First-principles data

When TaPd2 (Immm) is measured, the volume is 15.36 Å³/atom (diffraction). At the DFT-PBEsol level, TaPd2 (Cmcm) shows a volume of 15.5 Å³ per atom. At the DFT-HSE06 level, YPt5 (F-43m) shows a volume of 17.3 Å³ per atom. According to HISS, Cs2RbCdF6 (C2/m) has a volume of 21.5 Å³ per atom. According to DFT-HSE06, SrPtCuZn (R3m) has a volume of 21.9 Å³ per atom. According to DFT-HSE06, SnHg2ZnTe4 (P3m1) has a volume of 36.0 Å³ per atom. According to DFT-HSE06, AuGeTe4 (C2/m) has a volume of 27.0 Å³ per atom. According to DFT-HSE06, Lu4SnC2Sb (P-6m2) has a volume of 20.6 Å³ per atom. At the PET-OMAD-S (machine-learned potential) level, MgLaCu2 (Fm-3m) (+3.6% (111) biaxial strain) shows a volume of 20.6 Å³ per atom. At the MACE-MPA-0 (machine-learned potential) level, Ti2Si3C5 (P3m1) shows a volume of 11.6 Å³ per atom. At the rVV10 level, Zr2TiSnS6Se2 (Cm) shows a volume of 23.5 Å³ per atom. According to mBEEF, SrCa2As2 (P-3m1) (+1.2% (0001) biaxial strain) has a volume of 31.6 Å³ per atom. According to PET-MAD-S 1.6 (machine-learned potential), ZnCuTeF (P4/nmm) has a volume of 16.4 Å³ per atom. According to HSE12s, TaCr2SiC4 (P3m1) (at 4.5 GPa) (remark: doubtful) has a volume of 11.7 Å³ per atom. At the DFT-PBEsol level, AgCuHgGeS4 (I-4) shows a volume of 20.9 Å³ per atom. According to DFT-HSE06, Ba3SrZn2As2Sb2 (Pm) has a volume of 34.5 Å³ per atom. At the DFT-HSE06 level, CsRb2InBr3Cl (Pm) shows a volume of 42.0 Å³ per atom.